hexagonal dihafnium sulfide (Hf2S) in P6_3/mmc by r2SCAN -> mean atomic volume 19.3 Å^3/atom
Co3SnGe2 in Pnma by r2SCAN -> mean atomic volume 14.3 Å^3/atom
trigonal YCdSbTe in P3m1 by HSE06 -> mean atomic volume 32.6 Å^3/atom
orthorhombic NaTlBi4 in Pmmm by r²SCAN+rVV10 -> mean atomic volume 31.0 Å^3/atom
monoclinic Pd3TiO8 in Pm by r2SCAN -> mean atomic volume 11.6 Å^3/atom
SrHgSiS4 in Pnn2 by r²SCAN+rVV10 -> mean atomic volume 23.8 Å^3/atom
rhombohedral TlYTe2 in R-3m by r2SCAN -> mean atomic volume 35.0 Å^3/atom
cubic Cs2InPO4 in P2_13 by HSE06 -> mean atomic volume 22.1 Å^3/atom
tetragonal Nb2CoB2 in P4/mbm by r2SCAN -> mean atomic volume 11.3 Å^3/atom
orthorhombic Sr2CuNiO4 in Amm2 by r²SCAN+U -> mean atomic volume 14.4 Å^3/atom
orthorhombic BiTiTaO6 in Pna2_1 by HSEsol -> mean atomic volume 12.0 Å^3/atom
pseudowollastonite-type strontium germanate by r2SCAN -> mean atomic volume 16.0 Å^3/atom [experiment: volume 15.91 Å³/atom (293 K, diffraction)]